* orthorhombic Ti3Ru [Immm, #71]: DFT (r2SCAN) density of states within about 0.2 eV of the Fermi level 1.001 states/eV per atom, mean Fermi velocity 2.722 10⁵ m/s
* hexagonal platinum ditelluride (PtTe2) [P6_3mc, #186]: rev-vdW-DF2 density of states within about 0.2 eV of the Fermi level 0.404 states/eV per atom
* Fe2AlB2 MAB phase: WC density of states within about 0.2 eV of the Fermi level 0.421 states/eV per atom, spin polarisation near the Fermi level -10.82 %, largest spin moment on one atom 1.317 μB; vs expt.: ordered moment = 1.3 μB (for Fe, at 8 K, by neutron diffraction, on a powder)
* cubic Li3Tl [Fm-3m, #225]: WC density of states within about 0.2 eV of the Fermi level 0.381 states/eV per atom, mean Fermi velocity 8.717 10⁵ m/s, shear modulus (Hill average) 16.30 GPa, Young's modulus (Hill average) 40.66 GPa, elastic constant C11 34.94 GPa, elastic constant C12 22.72 GPa
* monoclinic HfTiCSi [Pm, #6]: DFT-PBEsol density of states within about 0.2 eV of the Fermi level 0.402 states/eV per atom
* tetragonal Cs2Cd2AsBi [P4mm, #99]: DFT-PBEsol density of states within about 0.2 eV of the Fermi level 0.074 states/eV per atom
* 1T-titanium(IV) selenide, +1.5% uniaxial strain along [11-20]: LDA+SOC density of states within about 0.2 eV of the Fermi level 0.345 states/eV per atom, mean Fermi velocity 3.397 10⁵ m/s
* hexagonal Mo4AuGeC2 [P-6m2, #187], -2.4% uniaxial strain along [11-20], other dimensions held: DFT-PBEsol density of states within about 0.2 eV of the Fermi level 0.582 states/eV per atom, energy relative to the unstrained cell 9.021 meV/atom, uniaxial stress, positive in tension -9.158 GPa
* B2 RuAl [Pm-3m], +1.6% biaxial strain in the (110) plane, other dimensions held: hybrid DFT (HSE06) density of states within about 0.2 eV of the Fermi level 0.647 states/eV per atom, mean Fermi velocity 6.542 10⁵ m/s, energy relative to the unstrained cell 10.93 meV/atom, mean in-plane stress, positive in tension 7.894 GPa
* monoclinic Sc2InAuSe4 [P2/m, #10]: DFT-PBEsol density of states within about 0.2 eV of the Fermi level 0.132 states/eV per atom
* Zn3CuO [Pm-3m], on the lattice of Ni3CuO: DFT (r2SCAN) density of states within about 0.2 eV of the Fermi level 0.198 states/eV per atom
* trigonal Ir5NiCu4 [P3m1, #156]: hybrid DFT (HSE06) density of states within about 0.2 eV of the Fermi level 0.693 states/eV per atom
* Sn3Se4Te2 [P-6m2]: rev-vdW-DF2 (remark: doubtful) density of states within about 0.2 eV of the Fermi level 0.396 states/eV per atom
* tetragonal TiMnCo6 [P4/mmm, #123], +1.5% biaxial strain in the (001) plane: DFT (r2SCAN) (remark: doubtful) density of states within about 0.2 eV of the Fermi level 0.666 states/eV per atom, spin polarisation near the Fermi level -62.23 %, largest spin moment on one atom 3.395 μB
* Heusler NbCo2Al [Fm-3m], at 8 GPa: HSEsol density of states within about 0.2 eV of the Fermi level 0.135 states/eV per atom, spin polarisation near the Fermi level 99.54 %, largest spin moment on one atom 1.291 μB; vs expt.: NbCo2Al (Fm-3m) at ambient pressure: ordered moment = 0.67 μB (for Co)
* rhombohedral KRhF6 [R-3, #148], +1% biaxial strain in the (10-10) plane: DFT-PBEsol density of states within about 0.2 eV of the Fermi level 0.835 states/eV per atom, spin polarisation near the Fermi level -99.98 %, largest spin moment on one atom 1.162 μB, energy relative to the unstrained cell -0.188 meV/atom, mean in-plane stress, positive in tension 0.324 GPa